DFT results

Within GGA-PBEsol, CuRh in P4/mmm is found to have a K_0 of 220 GPa. Within LDA, β-PdCu (+2% axial strain in the [110] direction) is found to have a mean atomic volume of 12.7 Å^3/atom. Experimentally, unstrained PdCu (Pm-3m) has a volume of 13.34 Å³/atom (diffraction).